[r2SCAN] triclinic potassium tetrasilicate (P-1, triclinic): energy of formation = -2.86 eV per atom [measured: formation enthalpy -4315.8 kJ/mol (triclinic, 298 K)]
[r2SCAN+rVV10] triclinic Ag8Hg8CoSb7Se16 (P1, triclinic): energy of formation = -0.14 eV per atom
[r2SCAN] Y2Si2O7 (P21/m): energy of formation = -3.50 eV per atom
[r2SCANh] triclinic ordered Mg3Ga0.125Al1.875N4 (P1, triclinic): energy of formation = -1.12 eV per atom
[r2SCAN] orthorhombic Ru2SiB2 (Cmmm, orthorhombic): energy of formation = -0.08 eV per atom
[r2SCAN+rVV10] trigonal Ti3NbTl2C2 (P3m1, trigonal): energy of formation = -0.65 eV per atom
[r2SCAN] orthorhombic TaPd5 (Cmmm, orthorhombic): energy of formation = -0.40 eV per atom
[r2SCAN] SrAu2F8 (I422): energy of formation = -2.08 eV per atom
[r2SCAN+rVV10] rhombohedral Tl2TiTeO6 (R3, rhombohedral): energy of formation = -1.76 eV per atom
[r2SCAN+rVV10] monoclinic NbBr2 (C2/m, monoclinic): energy of formation = -0.98 eV per atom
[r2SCAN] orthorhombic VRhAs (Pnma, orthorhombic): energy of formation = -0.62 eV per atom
[r2SCAN] rock-salt TaC (Fm-3m), no spin: energy of formation = -0.69 eV per atom [measured: TaC (Fm-3m): formation enthalpy -35 kcal/mol (298 K)]
[r2SCAN+rVV10] tetragonal Ag2CuAsS4 (I-4, tetragonal): energy of formation = -0.19 eV per atom
[r2SCAN] monoclinic HfTi4N6 (C2/m, monoclinic): energy of formation = -1.77 eV per atom
[r2SCAN] rhombohedral Zr2Ti3Os (R-3m, rhombohedral): energy of formation = -0.30 eV per atom
[HSE06] monoclinic CuAlTeSe (Cc, monoclinic): energy of formation = -0.65 eV per atom
[r2SCAN] BaNi2Si (Pmmn): energy of formation = -0.47 eV per atom
[r2SCAN+U+rVV10] rhombohedral BaNi2(AsO4)2 (R-3, rhombohedral): energy of formation = -1.84 eV per atom
[HSEsol] triclinic Bi17Sc6SbO36 (P1, triclinic): energy of formation = -1.77 eV per atom
[r2SCAN+U] Cu2MgV2O8 (P-1): energy of formation = -1.96 eV per atom
[r2SCAN] orthorhombic Cd2BeO3 (Cmc2_1, orthorhombic): energy of formation = -1.75 eV per atom
[r2SCAN+rVV10] monoclinic ZnSnAsP (Cc, monoclinic): energy of formation = -0.26 eV per atom
[HSE06] tetragonal ordered Mg0.5Cd0.25Zn0.25S (I-42m, tetragonal): energy of formation = -1.22 eV per atom
[revTPSS] monoclinic Ti5Rh6Ge (P2/m, monoclinic): energy of formation = -0.77 eV per atom
[r2SCAN] monoclinic GaSi31O64 (C2, monoclinic): energy of formation = -2.95 eV per atom
[r2SCAN] tetragonal Eu4H9 (I4/mmm, tetragonal): energy of formation = -0.64 eV per atom
[r2SCAN] tetragonal Ca16Al24Cr3O60(SeO4) (I-4, tetragonal): energy of formation = -3.09 eV per atom
[r2SCAN+rVV10] orthorhombic Pb31RuSe32 (Fmm2, orthorhombic): energy of formation = -0.62 eV per atom
[r2SCAN+rVV10] monoclinic CoNbO4 (C2/m, monoclinic): energy of formation = -2.23 eV per atom
[r2SCAN+rVV10] tetragonal aluminium orthophosphate (I-4, tetragonal): energy of formation = -2.87 eV per atom [measured: AlPO4 (P3221): formation enthalpy -1734 kJ/mol (298.15 K, HF solution calorimetry of Juza et al.)]
[r2SCAN] Ho2Pt2O7 (Fd-3m): energy of formation = -2.27 eV per atom
[r2SCAN] monoclinic Zn2Ni9O13 (C2/m, monoclinic): energy of formation = -1.15 eV per atom